Simulation summary

| Compound | Space group | System | Method | Remark | Result | experiment |
|---|---|---|---|---|---|---|
| LiO | P4_2/mmc | - | PET-OMAD-S (machine-learned potential) | - | average volume per atom 10.6 Å³ per atom | LiO (P63/mmc): volume 8.47 Å³/atom (diffraction) |
| Ga5InP3As3 | P3m1 | - | PBE | - | calculated smallest direct gap 0.456 eV | - |
| VInSr2O6 | Fm-3m | shear strain of +0.75% between the [110] and [001] directions | PBEsol | - | hole effective mass (harmonic mean over directions) 1.171 m_0; strain energy Es 0.149 meV/atom; σ_shear 0.484 GPa | - |
| Zn2MgO3 | C2/m | (001) in-plane biaxial strain of +1.5% | MACE-MPA-0 (machine-learned potential) | - | strain energy Es 4.500 meV/atom; mean biaxial stress (tension positive) 4.687 GPa | - |
| MnNaH3 | Pm-3m | - | HSE06 | not the ground state | calculated bandgap energy 2.54 eV | - |
| HgP4 | P2_1/c | - | r2SCAN | - | bulk modulus K 44 GPa | - |
| Ga2InSc2Y2N7 | Imm2 | +2% (010) biaxial strain, out-of-plane dimension fixed | r2SCAN | - | average nearest-neighbour interatomic distance 2.244 Å; smallest first-neighbour distance of indium 2.290 Å; largest In–ligand distance in the first coordination shell 2.441 Å | - |
| CuP2SbSe6 | C2 | - | MACE-MPA-0+D3(BJ) (machine-learned potential) | without LO-TO splitting | highest-frequency Γ mode without LO–TO splitting 425 cm^-1 | - |
| CuBiSeO | P4/nmm | - | r2SCAN | - | effective mass of electrons 0.20 m_0 | - |
| AlGaCO | P3m1 | - | PBEsol | - | lowest zone-centre optic mode frequency (negative when imaginary) 154.4 cm^-1 | - |
| B2 LiAu | - | - | r2SCAN | without LO-TO splitting | highest-frequency Γ mode without LO–TO splitting 326 cm^-1 | - |
| Al2TaTi | Pmmm | - | PBE | - | average volume per atom 16.5 Å³ per atom | - |